Computed values

crystal  symmetry  case  theory  remark  result  experimental value
ZrHfCN  #25  -  r2SCAN+D3(BJ)-ATM+SOC  -  volume 12.2 Å³ per atom  -
BN  #216  -1% biaxial strain parallel to (111)  DD-RSH-CAM  -  theoretical smallest direct gap 11.64 eV  BN (hexagonal (layered), P63/mmc): smallest direct gap = 6.42 eV (film, 300 K, photocurrent excitation spectroscopy)
InYSbAsO8  #119  -  DFT (PBEsol)  -  volume 13.3 Å³ per atom  -
Ag2PdNiO4  #10  -1% biaxial strain parallel to (001)  DFT (PBEsol)  -  energy relative to the unstrained cell 1.352 meV/atom; mean in-plane stress, positive in tension -1.767 GPa  -
InAg2Au  #139  -  DFT (r2SCAN)  -  density of states within about 0.2 eV of the Fermi level 0.275 states/eV per atom; mean Fermi velocity 12.02 10⁵ m/s; Drude plasma energy (mean over directions) 8.229 eV; Drude plasma energy (in the basal plane) 8.632 eV; Drude plasma energy (along c) 7.357 eV; resistivity times mean free path, ρλ (mean over directions) 10.20 10⁻¹⁶ Ω m²  -
Ba2As  #139  -1.5% biaxial strain parallel to (100)  DFT (PBEsol)  without LO-TO splitting  top optical phonon 149 cm⁻¹  -
GaNi2Co  #123  -  vdW-DF-cx  -  net moment 0.48 μB per atom  -
α-Sn  -  at 1 gigapascals  DFT (LDA)  -  volume 33.0 Å³ per atom  Sn (Fd-3m) at ambient pressure: volume = 34.19 Å³/atom (diffraction)
Na2Se  #164  -  HSE03  -  theoretical band gap 1.89 eV  -
Zn2Sr  #191  -  DFT (r2SCAN)  -  volume 25.0 Å³ per atom  Zn2Sr (Imma): volume = 24.28 Å³/atom (diffraction)
HfSnSiGeO7  #1  [001] axis strained uniaxially by -2.4%  PET-OMAD-S (machine-learned potential)  -  volume 12.9 Å³ per atom  -
Sn2AuNi  #164  -  DFT (PBEsol)  without LO-TO splitting  top optical phonon 227 cm⁻¹  -